First-principles data

## HfNi4As2, thin film exposing the (001) face, roughly 8 angstroms thick, using the ordered phase's crystallographic axes, outermost nickel atoms replaced by cobalt
revPBE results
work function: 4.26 eV

## InGa2Al3P6 (space group Pm), Zn substituting for Ga (site 2 of 2), 1 in 4
PBEsol results
lattice constant a: 5.524 Å
lattice constant b: 3.885 Å
lattice constant c: 11.75 Å
mean distance from the doped site to its 4 nearest neighbours: 2.363 Å
change in volume per atom: -0.310 %

## HfSSe (space group P3m1), sheet, 4 layers
PBE0@PBE results
calculated band gap: 2.05 eV

## HfSnS4(110) surface (space group Imma), 7.7 Å thick layer
PBEsol results
electron affinity: 5.28 eV

## ordered InTe0.25Se0.5S0.25 (space group P3m1)
PBE+D3(BJ) results
calculated widest gap near the Fermi level: 0.334 eV
calculated gap between filled and empty levels: 0.334 eV

## Ge2N2O(010) surface (space group Cmc21), 11.7 Å thick layer
PBEsol results
ionization energy: 6.55 eV

## ordered SnS0.5Se1.5 (space group C2/m), 2D slab, 2 monolayers
rSCAN results
electron affinity: 5.36 eV

## Ce4IrRuFe2Si4 (space group I-42m)
SevenNet-l3i5 (machine-learned potential) results
volume: 19.2 Å³/atom

## Hf2TiS6 (space group C2/m)
PBE+D3(BJ) results
energy of formation: -1.59 eV/atom

## Ca4GeN4 (space group P21/c), Pb_Ge, 1 out of 4
MACE-MPA-0 (machine-learned potential) results
substitution energy: 3.22 eV

## Ge2BiSbTe5 (space group Cm)
PBEsol results
mean distance from Bi to its 6 nearest neighbours: 3.086 Å
mean distance from Sb to its 6 nearest neighbours: 3.051 Å

## demicheleite-(I) (BiSI) (space group Pnma), (010) surface, 4.2 Å film
PBE0@PBE results
electron affinity: 3.54 eV
observed: BiSI (Pnma): electron affinity 4.3 eV (film, nanostructure, UPS ionisation energy minus optical gap)